Simulation summary

According to r2SCAN0, Ba4ZrO6 [R-3c, #167] has a theoretical least direct gap of 5.52 eV, a density of 6.12 g/cm³ and an energy above competing phases of 57 meV/atom. According to r2SCAN, L10 iron platinum [P4/mmm, #123] has a shear modulus of 89 GPa and a Young's modulus of 234 GPa. According to r2SCAN+U, manganese aluminate spinel [Fd-3m, #227] has a bulk modulus of 199 GPa. Experimentally, MnAl2O4 (Fd-3m) has a bulk modulus of 200 GPa (single crystal, Brillouin scattering). At the phonons alone in PBEsol, at 300 K level, cubic Laves phase dysprosium dialuminide shows a mean free path of electrons at 300 K of 4.8 nm. According to r2SCAN, a (010)-oriented HfZr2N surface [Cmc21, #36] has a surface energy of 1.81 J/m². At the Boltzmann equation in r2SCAN level, Pb3TiO5 [P21, #4] shows a share of the lattice thermal conductivity that is tunnelling between modes at 300 K by the Boltzmann equation in r2SCAN of 27.78 %, a ratio of the best direction's lattice thermal conductivity to the worst's at 300 K by the Boltzmann equation in r2SCAN of 1.47, a lattice thermal conductivity in its worst direction at 300 K by the Boltzmann equation in r2SCAN of 0.88 W/(m K), a mean width of the phonons, as a share of their frequency, at 300 K by the Boltzmann equation in r2SCAN of 5.74 % and a mean lattice thermal conductivity in r2SCAN at 300 K of 1.08 W/(m K). At the r2SCAN level, barium tetragermanate [P-6c2, #188] shows a formation energy of -2.08 eV per atom. At the r2SCAN level, LuBiO2 [R-3m, #166] shows a formation energy of -2.57 eV per atom. At the HSE06, on the structure from r2SCAN+rVV10 level, KAlTe2 [I4/mcm, #140] shows an electronic permittivity in HSE06 of 5.70. According to PBEsol, HoTaC2 [R-3m] (remark: 4f moments left out) has a net magnetic moment of 0.00 μB per atom. According to r2SCAN+rVV10, ordered SnTe0.75S0.25 [Pmn21, #31] has a volume of 30.9 Å³ per atom. At the r2SCAN level, SrSmGa3O7 [Cmm2, #35] shows a density of 5.54 g/cm³ and an energy above competing phases of 11 meV/atom. At the r2SCAN level, Ca4Ta2O9 [P-3c1, #165] shows an electronic permittivity by r2SCAN of 3.64. According to r2SCAN, Mo3Al2Si4 [C222, #21] has a density of 6.03 g/cm³, an energy above competing phases of 5 meV/atom, a cohesive energy of 5.18 eV/atom and a states at Fermi level of 0.46 per eV per atom. At the r2SCAN+U level, CaGaTi(PO4)3 [R3c] shows a lattice thermal conductivity along a at 300 K by the Boltzmann equation in r2SCAN+U of 1.70 W/(m K), a lattice thermal conductivity along b at 300 K by the Boltzmann equation in r2SCAN+U of 1.70 W/(m K), a lattice thermal conductivity along c at 300 K by the Boltzmann equation in r2SCAN+U of 1.57 W/(m K), a lattice thermal conductivity in its best direction at 300 K by the Boltzmann equation in r2SCAN+U of 1.70 W/(m K), a free path beyond which half of the heat is carried at 300 K by the Boltzmann equation in r2SCAN+U of 2.7 nm and a mean lattice thermal conductivity with one isotope of each element at 300 K by the Boltzmann equation in r2SCAN+U of 1.66 W/(m K). At the r2SCAN+rVV10 level, a (001)-oriented K5Hg2Te5 surface [C2/m, #12] shows a surface energy of 0.23 J/m². According to r2SCAN, ZnAlSbTe [Pmm2, #25] has a formation energy of -0.38 eV per atom. According to HSE06, Cu2ZnSnTe2S2 [C2] has a theoretical band gap of 0.84 eV. At the r2SCAN level, the (110) surface of Hf5Rh2In4 [Pbam] shows a surface energy of 1.74 J/m². At the r2SCAN, with independent particles level, Sc6FeTe2 [P-62m, #189] shows a film's extinction coefficient k at 248 nm of 1.95 and a film's refractive index n at 248 nm of 2.08. According to r2SCAN+rVV10, Cu3HfTe4 [P-43m] has a ratio of the second-greatest to the greatest of the three principal plasma energies of 1, a share of sunlight that a flat surface absorbs of 71 %, a transmittance of daylight through a film 200 nm thick of 27 %, a plasmonic quality −ε1/ε2 at 555 nm of 0.00, a reflectance at 555 nm of 29 % and a contrast of the reflectance between polarisations at 555 nm of 0 points. According to Boltzmann equation in r2SCAN, α-alumina has a share of the lattice thermal conductivity that is tunnelling between modes at 300 K by the Boltzmann equation in r2SCAN of 1.71 %, a ratio of the best direction's lattice thermal conductivity to the worst's at 300 K by the Boltzmann equation in r2SCAN of 1.10, a lattice thermal conductivity in r2SCAN at 300 K in the worst direction of 34.64 W/(m K), a mean width of the phonons, as a share of their frequency, at 300 K by the Boltzmann equation in r2SCAN of 0.73 % and a mean lattice thermal conductivity at 300 K by the Boltzmann equation in r2SCAN of 35.81 W/(m K). Experiment gives it a thermal conductivity of 40 W/(m K) (α, approximate). At the an optimally tuned hybrid with spin-orbit coupling level, Mg2CdS3 [Fdd2, #43] shows a theoretical band gap of 4.50 eV. At the r2SCAN+rVV10 level, LuPdGa [Pnma, #62] shows a formation energy of -0.93 eV per atom.